## Rb2LiIrBr6 (rubidium lithium iridium bromide) (No. 164)
LDA results
orientationally averaged electronic relative permittivity ε_r,∞: 3.624
long-wavelength refractive index n_∞ averaged over polarisation directions: 1.904
Δn (n_e − n_o): -0.011

## molybdenum(III) oxide (No. 167), +0.5% axial strain in the [11-20] direction
HSE06 results
mean density of states in a window of roughly ±0.2 eV centred on E_F: 0.107 states/eV per atom

## C54 titanium disilicide (No. 70), +0.8% biaxial strain parallel to (100)
optB88-vdW results
calculated band gap: 0.00 eV
lab value: unstrained TiSi2 (Fddd): band gap 0 eV (a metal, no gap)

## InGa3As4 (Pmm2), +0.5% biaxial strain in the (010) plane
GFN1-xTB (tight binding) results
softest optical mode frequency at q = 0 (negative if unstable): 38.45 cm^-1

## Zr-Fe-Au compound ZrFe4Au (No. 216)
EAM (force field) results
bulk elastic modulus: 208 GPa

## Al2GeTe (No. 122), +1.5% [100]/[001] shear strain
GGA-PBEsol results
strain energy per atom: 0.681 meV per atom
shear component of the stress tensor: 0.547 GPa

## InGaBAs3 (No. 8)
LDA results
remark: doubtful: it includes the strain energy of another functional's geometry
formation enthalpy: -0.04 eV per atom

## TiAs2O6F2 (P-3m1)
rVV10 results
highest zone-center phonon frequency of the computed cell: 954.5 cm^-1

## Pb5S3Se2 (No. 166)
GGA-PBEsol results
bulk elastic modulus: 57 GPa

## Pb2Zn2SSe3 (No. 160)
r2SCAN+rVV10 results
V/N: 27.9 Å³ per atom

## KAlSe2 (potassium aluminum selenide) (No. 166)
r²SCAN results
CBM effective mass: 0.37 m0

## Sc-Zn-Al compound ScZn4Al (No. 216)
HSE06 results
remark: without LO-TO splitting
maximum zone-center phonon frequency (no LO-TO splitting): 267 cm^-1